Simulation summary

| compound | symmetry | case | method | remark | result | lab value |
|---|---|---|---|---|---|---|
| IrRu(11-20) surface | P-6m2, #187 | 8.1 Å thick | PBEsol | - | specific surface energy 3.77 J/m^2 | - |
| Ru2Y5(001) surface | C2/c, #15 | 7.1 Å thick | PBE | doubtful: it includes the strain energy of another functional's geometry | specific surface energy 1.34 J/m^2 | - |
| Ag | - | (0001)-oriented slab, approx. thickness 10 Å, In instead of the outermost Ag | PBE | doubtful | E_vac − EF 3.56 eV | - |
| Al2AsSb(11-20) surface | R3m, #160 | 14.6 Å thick | LDA | - | ionization potential 5.11 eV | - |
| ZrNbC2 | R-3m | (11-20) surface, 9.6 Å film | PBEsol | - | E_vac − EF 3.56 eV | - |
| 2H-CuAlO2 | P63/mmc | - | HSE06 | - | computed direct band gap 4.076 eV | - |
| TaHfTe4 | P2/m, #10 | antimony at the tellurium position (next to 2 Hf and 1 Ta), 1 out of 16 | PET-OMAD-S (machine-learned potential) | doubtful: it includes the strain energy of another functional's geometry | ΔE_sub 1.01 eV | - |
| In3Ga2As5 | Cm, #8 | zinc at the indium position (site 3 of 3), 1 out of 9 | PET-OMAD-S (machine-learned potential) | - | ΔE_sub 0.29 eV | - |
| Ga6N3P2As | P1, #1 | neutral gallium vacancy (site 5 of 6), 24-atom supercell, referenced to the pure elements | PBEsol | - | defect formation enthalpy ΔHf 2.66 eV | - |
| Ga3In3P5As | Cm, #8 | - | MACE-MPA-0 (machine-learned potential) | - | incompressibility 69 GPa | - |
| GaBAl6N8 | F-43m, #216 | - | PBE+D3(BJ) | - | harmonic average of the effective mass of holes over crystal directions 0.654 m_e | - |
| stannite-type SnZnCu2S4 | - | neutral antisite zinc on the tin sublattice, 32-atom supercell, referenced to the pure elements | r²SCAN | doubtful: it includes the strain energy of another functional's geometry | defect formation enthalpy ΔHf 0.01 eV | - |
| PtRhO4 | P3m1, #156 | - | PBE+D3(BJ) | doubtful | density of states within about 0.4 eV of the Fermi energy 0.458 states/eV per atom | - |
| GeSb2Te4 | C2/m, #12 | - | PET-OMat-S (machine-learned potential) | doubtful | V/N 30.0 Å3/atom | - |
| SrFCl | P63/mmc | (11-20) surface, 8.2 Å film | HSE06@PBE | - | E_vac − E_CBM 1.20 eV | - |
| InGaS3 | R32 | Al substituting for Ga, 1 in 6 | PBE0@PBE | - | computed largest Eg near the Fermi energy 1.998 eV | undoped InGaS3 (P61): band gap = 2.73 eV (imaging spectroscopic ellipsometry) |
| ZrHfS6 | Pm, #6 | atomically thin sheet, 2L | PBE0@PBE | - | computed band-gap energy 2.65 eV | - |
| W2MoSi4Ge2 | C2 | (001) surface, 6.7 Å film | PET-OMat-S (machine-learned potential) | - | specific surface energy 1.39 J/m^2 | - |
| ZrN | - | (10-10)-oriented slab, thickness ≈ 8 Å | PBE | - | density of states within about 0.2 eV of the Fermi energy 0.370 states/eV per atom | - |
| CaCN2(11-20) surface | R-3m, #166 | 7.4 Å thick | revPBE | - | computed direct band gap 3.250 eV | - |
| CdCuSeSO8 | Cm | - | LDA | doubtful: it includes the strain energy of another functional's geometry | heat of formation -1.10 eV/atom | - |
| MoSnCdO6 | P312, #149 | neutral oxygen vacancy, periodic cell with 27 atoms | PBE | - | mean outward NN displacement Δr around the defect 0.284 angstrom; maximum atomic displacement in the host lattice 0.314 angstrom | - |
| PdBi | P63/mmc, #194 | antimony at the bismuth position, 25% Sb substitution | PBEsol | - | density of states within about 0.4 eV of the Fermi energy 0.481 states/eV per atom | - |
| ScLiS2 | R-3m, #166 | - | PBEsol | doubtful: it includes the strain energy of another functional's geometry | heat of formation -1.82 eV/atom | - |
| Si2GeN4 | P21/m, #11 | - | PET-OMat-S (machine-learned potential) | - | ΔH_mix relative to Si3N4 (P63/m) and Ge3N4 (P63/m) 7.614 meV atom⁻¹ | - |
| ilmenite-type NbLiO3 | - | hydrogen at the oxygen position, 1 out of 24 | PBEsol | - | ΔE_sub 4.74 eV | - |
| CuPt-ordered GaInSb2 | R3m, #160 | - | r²SCAN | - | heat of formation -0.21 eV/atom | - |
| HgCdS2 | R3m, #160 | selenium at the sulfur position (next to 3 Cd and 1 Hg), 1 out of 14 | AM05 | doubtful: it includes the strain energy of another functional's geometry | ΔE_sub -0.01 eV | - |
| Si2GeO6 | C222 | - | PBE+D3 | - | V/N 14.7 Å3/atom | - |
| TiVSi4 | P2/c | (001) surface, 8.1 Å film | PBEsol | - | computed band-gap energy 0.00 eV | - |
| InSc2Y2N5 | R3m, #160 | neutral antisite yttrium on the scandium sublattice (site 1 of 2), periodic cell with 30 atoms | HSE06 | - | computed largest Eg near the Fermi energy 1.577 eV; computed highest occupied to lowest unoccupied eigenvalue gap 1.577 eV | - |
| Sn2CuAu(001) surface | Pnnm, #58 | 8.6 Å thick | LDA | - | density of states within about 0.2 eV of the Fermi energy 0.356 states/eV per atom | - |